{"compound": "SOCl2", "space_group": "P-1", "method": "r2SCAN+D4", "crystallographic density Dx [g/cm3]": 1.97, "E_compound − E_competing phases [meV/atom]": 11}
{"compound": "ScReB4", "space_group": "Cmmm", "method": "r²SCAN", "bulk elastic modulus [GPa]": 251}
{"compound": "Lu4Bi3", "space_group": "I-43d", "method": "r2SCAN+rVV10", "crystallographic density Dx [g/cm3]": 11.55, "E_compound − E_competing phases [meV/atom]": 81, "cohesion energy [eV/atom]": 4.43, "total DOS at the Fermi energy [per eV per atom]": 0.54}
{"compound": "Na3SrBiO5", "space_group": "P-1", "method": "r²SCAN", "crystallographic density Dx [g/cm3]": 5.21, "E_compound − E_competing phases [meV/atom]": 4, "cohesion energy [eV/atom]": 3.96}
{"compound": "Ta2VCo3", "space_group": "P63/mmc", "method": "r²SCAN", "volume [A^3/atom]": 12.9}
{"compound": "SrLaCuO4", "space_group": "I4mm", "method": "HSE06", "largest atomic magnetic moment [Bohr magnetons]": 0.99, "saturation magnetization [T]": 0.00, "E(lowest non-FM order) − E(FM) [meV per magnetic atom]": -454}
{"compound": "alpha-NaSbS2", "method": "r²SCAN", "volume [A^3/atom]": 24.4, "measured": "NaSbS2 (P-1): volume = 23.95 Å³/atom (diffraction)"}
{"compound": "Mn(NH3)S", "space_group": "P21/m", "method": "r²SCAN", "volume [A^3/atom]": 13.6}
{"compound": "CuZnBS3", "space_group": "C2221", "method": "HSEsol", "calculated minimum direct energy gap [eV]": 3.31, "crystallographic density Dx [g/cm3]": 4.21, "E_compound − E_competing phases [meV/atom]": 30}
{"compound": "RbNaMoO4", "space_group": "P3", "method": "r2SCANh", "formation energy from the elements [eV/atom]": -2.22}
{"compound": "YBiSe3", "space_group": "R3m", "method": "r2SCAN+rVV10", "volume [A^3/atom]": 28.6}
{"compound": "Tl3SbS3", "space_group": "R3m", "method": "r²SCAN", "electronic contribution to the dielectric constant from r2SCAN": 10.38}
{"compound": "Ni2Al2Si", "space_group": "P-3m1", "method": "PBE", "net spin moment [μ_B/atom]": 0.00}
{"compound": "Li7O2F3", "space_group": "P3m1", "method": "HSE06", "calculated minimum direct energy gap [eV]": 6.14}
{"compound": "Tl2TiF6", "space_group": "P-3m1", "method": "r2SCAN+rVV10", "shear elastic modulus [GPa]": 14, "Young's modulus [GPa]": 37}
{"compound": "NaSbN2", "space_group": "I41/amd", "method": "r²SCAN", "net spin moment [μ_B/atom]": 0.00}
{"compound": "La4AsP3", "space_group": "R-3m", "method": "HSE06", "calculated minimum direct energy gap [eV]": 0.50}
{"compound": "Cs2(N3)Br", "space_group": "P4/mbm", "method": "the RPA on formation and cohesion (on PBEsol's orbitals)", "cohesive energy in the random-phase approximation [eV/atom]": 3.51, "formation energy in the random phase approximation [eV/atom]": -0.71}
{"compound": "KYbF3", "space_group": "Pnma", "method": "PBE", "crystallographic density Dx [g/cm3]": 4.88, "E_compound − E_competing phases [meV/atom]": -6, "cohesion energy [eV/atom]": 4.49, "total DOS at the Fermi energy [per eV per atom]": 0.69}
{"compound": "Tl2Se", "space_group": "P31m", "method": "r2SCAN+rVV10", "bulk elastic modulus [GPa]": 22}
{"compound": "Li2GaAlO4", "space_group": "P2/m", "method": "PBE", "volume [A^3/atom]": 8.7}
{"compound": "WRe2Ni2", "space_group": "Cmcm", "method": "r2SCAN+rVV10", "occupied Ni d-state mismatch relative to palladium [eV]": 0.35}
{"compound": "LaICl3", "space_group": "P21/m", "method": "DD-r2SCANH with spin-orbit coupling", "DD-r2SCANH minimum direct gap minus fundamental gap [eV]": 0.05}
{"compound": "Li9Mn2P4Cl", "space_group": "I4/m", "method": "r2SCAN+rVV10", "E_compound − E_competing phases [meV/atom]": 43}